Compound & Symmetry & Case & observed & Functional & Result \\
\hline
Hg$_{2}$ClI & I4mm & - & - & r2SCAN & E$_{form}$ -0.5 eV/atom \\
CSi13 & R3 & - & - & HSE03 & calculated E$_{g}$ (direct) 1.784 eV \\
FeCoNi$_{2}$B$_{2}$ & Fmm2 & - & - & PBE & total magnetic moment per atom 0.5 μ_B/atom \\
Sr4RuMnO8 & Cmmm & - & - & PBE+U & E$_{form}$ -2.6 eV/atom \\
Ir$_{4}$PtNi$_{2}$Al & R$\bar{3}$m & in the Co$_{4}$PtNi$_{2}$Al lattice & - & PBEsol & average distance from each atom to its closest neighbor 2.389 Å; Ir-site bond length averaged over the 14 nearest neighbours 2.619 Å \\
L12-ordered PtFe$_{3}$ & - & - & volume = 14.49 Å³/atom (diffraction) & PBEsol & volume 12 Å3/atom \\
MnAuAl$_{4}$ & I422 & under uniaxial strain of +1.5% in the [001] direction & - & LDA & density of states within about 0.2 eV of the Fermi energy 0.500 states/eV per atom; DOS spin polarization near E$_{F}$ 16.14 %; largest local magnetic moment (spin contribution) 1.634 μB \\
Zn2SiO4 & Pbam & - & Zn2SiO4 (R-3): volume = 12.52 Å³/atom (diffraction) & r2SCAN & volume 9 Å3/atom \\